We ran GFN1-xTB (tight binding) on wurtzite GaP in P63mc (+1.6% uniaxial strain along [11-20], other dimensions held) and found that its strain energy per atom is 2.187 meV atom⁻¹ and its longitudinal stress in uniaxial tension (+) or compression (−) is 1.916 GPa.
We ran HSE06 on CsRb3Co2O4 in Amm2 (remark: doubtful) and found that its harmonic average of the effective mass of holes over crystal directions is 1.354 m_0.
When rhombohedral Ca2Rh3Zn in R-3m is calculated with r2SCAN+D3(BJ), the density of electronic states g(E) within roughly 0.2 eV on either side of the Fermi level is 0.721 states/eV per atom.
We ran HSE06 on rhombohedral PtIr2Si4 in R-3m (under 3 GPa pressure) and found that its density of electronic states g(E) within roughly 0.2 eV on either side of the Fermi level is 0.287 states/eV per atom.
When orthorhombic Al2STe2 in Imm2 is calculated with HSE06, the heat of formation is -0.75 eV per atom.
We ran PBEsol on rhombohedral Y2NO in R-3m and found that its resistivity ρ at 300 K is 12.7 μΩ cm.
We ran r²SCAN on Ti3Pt in Pm-3n (at 1.5 GPa) and found that its density of electronic states g(E) within roughly 0.2 eV on either side of the Fermi level is 1.171 states/eV per atom.
We ran r²SCAN on trigonal In4P2AsSb in P3m1 (under 4 GPa pressure) (remark: without LO-TO splitting) and found that its maximum zone-center phonon frequency (no LO-TO splitting) is 342 cm⁻¹.
When L12 Pt3In in Pm-3m (+1.2% uniaxial strain along [001]) is calculated with HSE06 (remark: without LO-TO splitting), the maximum zone-center phonon frequency (no LO-TO splitting) is 185 cm⁻¹.
We ran PBEsol on orthorhombic Fe3NiB2 in Fmm2 and found that its bulk modulus B is 260 GPa.
We ran MACE-MPA-0 (machine-learned potential) on TiW2NbC2 in Pm and found that its frequency of the lowest Γ-point optical mode (negative values denote imaginary frequencies) is 95.65 cm⁻¹.
We ran r²SCAN on orthorhombic Pb2Sn2Se2STe in Pmmm and found that its calculated band gap is 0.00 eV.
We ran r2SCAN-L on tetragonal WIr in I41/amd and found that its heat of formation is -0.12 eV per atom.
We ran PBEsol on Nb2PtPd3 in Pmm2 and found that its resistivity ρ at 300 K is 12.0 μΩ cm.
We ran r2SCAN+D3(BJ) on orthorhombic BaZn2O3 in Immm (at the lattice parameters of SrZn2O3) and found that its calculated band gap is 2.25 eV.
When PdPt4Ag4 in I4/mmm is calculated with EAM (force field), the C44 is 77.53 GPa, the highest zone-center phonon frequency of the computed cell is 191.6 cm⁻¹, the enthalpy of mixing ΔH_mix from the I4/mmm end members Pd5Ag4 and Pt5Ag4 is 35.37 meV atom⁻¹, the VRH Poisson's ratio is 0.374, the longitudinal acoustic velocity (polycrystalline average) is 4.179 km/s and the speed of sound (shear waves, polycrystal) is 1.876 km/s.
Experiment gives unstrained AlAs (zinc blende, F-43m) a highest zone-centre phonon of 363 cm⁻¹ (Raman). When B3 aluminum arsenide (-1.5% axial strain in the [110] direction) is calculated with PBEsol (remark: without LO-TO splitting), the maximum zone-center phonon frequency (no LO-TO splitting) is 357 cm⁻¹.
When rhombohedral Hf3PtS7Te in R3m is calculated with r²SCAN, the frequency of the lowest Γ-point optical mode (negative values denote imaginary frequencies) is 56.68 cm⁻¹.
We ran r2SCAN+D3(BJ) on hexagonal Ag5Sn in P-62m (biaxial ε_∥ = -2%, (0001) plane) (remark: doubtful) and found that its strain energy per atom is 9.359 meV atom⁻¹.
When tetragonal PbSe2 (lead diselenide) in P42/mnm is calculated with PET-OMat-S (machine-learned potential), the frequency of the lowest Γ-point optical mode (negative values denote imaginary frequencies) is -54.64 cm⁻¹.
Experiment gives unstrained Sb (rhombohedral beta-phase (grey arsenic type), R-3m) a highest zone-centre phonon of 149.2 cm⁻¹ (Raman spectroscopy). When rhombohedral antimony (biaxial ε_∥ = +3%, (10-10) plane) is calculated with r²SCAN (remark: without LO-TO splitting), the maximum zone-center phonon frequency (no LO-TO splitting) is 161 cm⁻¹.
We ran r²SCAN on rhombohedral SrAg2PbCl6 in R-3 (-1.5% axial strain in the [1-100] direction) and found that its cell volume per atom is 29.2 Å^3/atom.
When tetragonal BSi2As in I-42d (biaxial ε_∥ = -0.5%, (100) plane) is calculated with r2SCAN+SOC, the strain energy per atom is 0.607 meV atom⁻¹ and the average in-plane stress (tensile positive) is -1.208 GPa.
When trigonal MgBeAsH in P3m1 (at the lattice parameters of MgBePH) is calculated with r²SCAN, the calculated band gap is 0.00 eV.
When MgZn2SSe2 in I-4m2 is calculated with PBEsol (remark: without LO-TO splitting), the maximum zone-center phonon frequency (no LO-TO splitting) is 340 cm⁻¹.
We ran r²SCAN on monoclinic K2ThAu2Te4 in C2/m and found that its calculated band gap is 0.93 eV.
When V2MoMn in P4/mmm is calculated with r²SCAN, the density of electronic states g(E) within roughly 0.4 eV on either side of the Fermi level is 0.631 states/eV per atom and the highest zone-center phonon frequency of the computed cell is 345.9 cm⁻¹.
When tetragonal AgH4MoNSe4 in I-4 is calculated with HSE06+D3, the cell volume per atom is 18.2 Å^3/atom.
When cubic NbCd3 in Pm-3m is calculated with MACE-MPA-0 (machine-learned potential), the frequency of the lowest Γ-point optical mode (negative values denote imaginary frequencies) is 111.9 cm⁻¹.
We ran PET-OMAD-S (machine-learned potential) on HfNb3P2 in I4mm and found that its heat of formation is -0.87 eV per atom.
When tetragonal V8SiGe3 in P422 (at the lattice parameters of Mo8SiGe3) is calculated with PBEsol, the density of electronic states g(E) within roughly 0.4 eV on either side of the Fermi level is 1.161 states/eV per atom.
When PdPtSn2 in Pmn21 is calculated with LDA (remark: doubtful: it includes the strain energy of another functional's geometry), the heat of formation is -0.58 eV per atom.